C6H12N3OP in R3m, #160 by HSE06+D3 → volume 7.9 A^3/atom [measured: volume = 7.89 Å³/atom (diffraction)]
P in Pm-3m, at 10 GPa by r2SCAN+D3(BJ) → volume 13.2 A^3/atom [measured: P (Cmce) at ambient pressure: volume = 19.03 Å³/atom (293 K, diffraction)]